{"formula": "WS2", "case": "sheet, on the lattice of WSe2", "xc": "PBE", "electron affinity [eV]": 4.56}
{"formula": "monoclinic SnCuSi₂O₆", "sg": "C2/c", "xc": "SCAN", "net moment [μB/atom]": 0.10}
{"formula": "trigonal WCr₇N₈", "sg": "P3m1", "case": "at the lattice parameters of WMo₇N₈", "xc": "PBEsol", "remark": "doubtful", "density of states within about 0.4 eV of the Fermi level [states/eV per atom]": 0.759}
{"formula": "hexagonal Na₂Sr₂CS", "sg": "P-6", "case": "+1.5% axial strain in the [0001] direction", "xc": "PBEsol", "lattice constant a [Å]": 7.181, "lattice constant c [Å]": 8.722, "density [g/cm³]": 3.393, "mean distance to the nearest neighbour [Å]": 2.776, "shortest distance from S to its first shell of neighbours [Å]": 2.788, "longest distance from S to its first shell of neighbours [Å]": 3.142}
{"formula": "AuAgCl2", "sg": "R3m", "xc": "LDA", "calculated band gap [eV]": 0.00}
{"formula": "orthorhombic RuVO₄", "sg": "Cmmm", "case": "+3% equibiaxial strain in (001)", "xc": "PET-OMAD-S (machine-learned potential)", "energy relative to the unstrained cell [meV/atom]": 24.78, "mean in-plane stress, positive in tension [GPa]": 12.91}
{"formula": "Heusler LuCu₂In", "sg": "Fm-3m", "case": "at a pressure of 15 GPa", "xc": "PBE", "remark": "without LO-TO splitting", "top optical phonon [cm-1]": 194}
{"formula": "orthorhombic Cu₃Sn", "sg": "Pmmn", "case": "+0.8% equibiaxial strain in (001)", "xc": "MACE-MPA-0 (machine-learned potential)", "volume [Å³/atom]": 14.5, "measured": "unstrained Cu3Sn (Pmmn): volume 14.05 Å³/atom (diffraction)"}
{"formula": "monoclinic HfGe₂SiO₈", "sg": "C2/m", "xc": "PBEsol", "volume [Å³/atom]": 9.8}
{"formula": "rhombohedral Ti₂Nb₃N₅", "sg": "R-3m", "case": "(11-20) biaxial strain, ε_∥ = +1%, ε_⊥ = 0", "xc": "MACE-MPA-0 (machine-learned potential)", "energy relative to the unstrained cell [meV/atom]": 4.066, "mean in-plane stress, positive in tension [GPa]": 6.122}
{"formula": "PbSi5N8", "sg": "R-3m", "case": "+3% biaxial strain in the (0001) plane", "xc": "HSE06@PBE", "calculated band gap [eV]": 2.04}
{"formula": "tetragonal Sr₂ZrSnO₆", "sg": "P4mm", "xc": "PBEsol", "density [g/cm³]": 5.812, "mean distance to the nearest neighbour [Å]": 2.205, "lattice constant a [Å]": 4.107, "lattice constant c [Å]": 8.148, "shortest distance from Sn to another atom [Å]": 2.013}